BaHfFe2Si2 in P4mm
functional: SevenNet-0 (machine-learned potential)
remark: without LO-TO splitting
highest-frequency Γ mode without LO–TO splitting: 400 cm-1

h-BN-type MgO, 4 GPa
functional: DFT-PBEsol
remark: without LO-TO splitting
highest-frequency Γ mode without LO–TO splitting: 553 cm-1
observed: MgO (rocksalt, Fm-3m) at ambient pressure: highest zone-centre phonon = 396.5 cm⁻¹ (single crystal, 295 K, infrared reflectance)

InS, sheet
functional: DFT-PBE
remark: without LO-TO splitting
highest-frequency Γ mode without LO–TO splitting: 279 cm-1

ordered PtGe₀.₅Si₀.₅ in No. 123
functional: MACE-MPA-0 (machine-learned potential)
remark: without LO-TO splitting
highest-frequency Γ mode without LO–TO splitting: 269 cm-1